{"formula": "BaAl3Si", "sg": "I4mm", "xc": "r2SCAN", "calculated bandgap energy [eV]": 0.00}
{"formula": "MgPtPd₂ intermetallic", "sg": "P4/mmm, #123", "case": "biaxially strained by -2% in the (001) plane", "xc": "PBEsol+DMFT", "calculated bandgap energy [eV]": 0.00}
{"formula": "Ba2AuAs", "sg": "Fm-3m", "xc": "r2SCAN+SOC", "calculated bandgap energy [eV]": 0.78}
{"formula": "scheelite-type calcium molybdate", "case": "biaxially strained by +1% in the (110) plane", "xc": "r2SCANh", "calculated bandgap energy [eV]": 4.80, "expt.": "unstrained CaMoO4 (tetragonal scheelite, I41/a): band gap = 3.79 eV (powder, UV-vis diffuse reflectance)"}
{"formula": "potassium magnesium copper sulfide KMgCuS₂", "sg": "P2/c, #13", "case": "at 1.5 GPa", "xc": "HSE06", "calculated bandgap energy [eV]": 3.60}
{"formula": "gold indium telluride AuInTe₂", "sg": "P1, #1", "case": "biaxially strained by +0.8% in the (001) plane", "xc": "DSH", "calculated bandgap energy [eV]": 1.64}
{"formula": "SiC", "sg": "P-6m2", "xc": "HSE06", "calculated bandgap energy [eV]": 2.63, "expt.": "SiC (4H polytype, P63mc): band gap = 3.26 eV"}
{"formula": "Ni₃In₂Sn intermetallic", "sg": "P6/mmm, #191", "xc": "AM05", "calculated bandgap energy [eV]": 0.00}
{"formula": "MgScPtCu intermetallic", "sg": "F4̄3m, #216", "xc": "LDA", "calculated bandgap energy [eV]": 0.00}
{"formula": "Rb2Sb2STe2Se", "sg": "P1", "xc": "DD-PBE0", "calculated bandgap energy [eV]": 2.08}
{"formula": "rubidium barium arsenide RbBaAs", "sg": "P6₃/mmc, #194", "case": "at the lattice parameters of KBaAs", "xc": "evGW@r2SCAN", "calculated bandgap energy [eV]": 1.52}
{"formula": "Sr3Hf3Sb2P4", "sg": "P-1", "xc": "r2SCAN+SOC", "calculated bandgap energy [eV]": 0.00}
{"formula": "SrCaZnN2", "sg": "I4mm", "xc": "HSE06", "calculated bandgap energy [eV]": 1.71}
{"formula": "L12 Fe₃Ga", "sg": "Pm3̄m, #221", "case": "+2% (001) biaxial strain, out-of-plane dimension fixed", "xc": "r2SCAN+SOC", "calculated bandgap energy [eV]": 0.00}
{"formula": "lanthanum scandium nitride LaSc₂N", "sg": "R3̄m, #166", "xc": "r2SCAN", "calculated bandgap energy [eV]": 0.00}
{"formula": "KGeP", "sg": "P3m1", "xc": "r2SCAN", "calculated bandgap energy [eV]": 1.04}